| compound | space group | system | lab value | theory | volume [Å³ per atom] |
|---|---|---|---|---|---|
| ZrTi3N4 | Pm-3m | - | - | PET-OMAD-S (machine-learned potential) | 10.0 |
| MgZnO2 | P-4m2 | - | - | PW91 | 12.3 |
| B1 SrS | - | +3.6% biaxial strain in the (001) plane | unstrained SrS (Fm-3m): volume 27.27 Å³/atom (diffraction) | GGA-PBEsol | 28.2 |
| TiSiC2 | R3m | +2% biaxial strain in the (0001) plane | - | PET-MAD-S 1.6+D3(BJ) (machine-learned potential) | 11.9 |
| D022 TaAl3 | I4/mmm | - | volume 15.75 Å³/atom (293 K, diffraction) | GGA-PBE | 15.9 |
| HfNbC2 | P4/nmm | 2 + 2 superlattice | - | PET-OMAD-S (machine-learned potential) | 11.6 |
| WC-type ZrTe | - | -2.4% uniaxial strain along [0001] | unstrained ZrTe (P-6m2): volume 23.68 Å³/atom (diffraction) | GGA-PBEsol | 23.2 |
| K4I3F | Pm-3m | - | - | PBE+D3(BJ) | 39.3 |
| AgZn | Fd-3m | - | AgZn (Pm-3m): volume 15.72 Å³/atom (diffraction) | r²SCAN+rVV10 | 15.5 |
| antifluorite Rb2O | Fm-3m | - | volume 25.52 Å³/atom (diffraction) | GGA-PBE | 27.1 |
| rock-salt LaP | Fm-3m | - | volume 27.18 Å³/atom (diffraction) | MS2 | 27.6 |
| γ-TiCu | P4/nmm | - | volume 14.22 Å³/atom (diffraction) | PET-OMat-S (machine-learned potential) | 14.3 |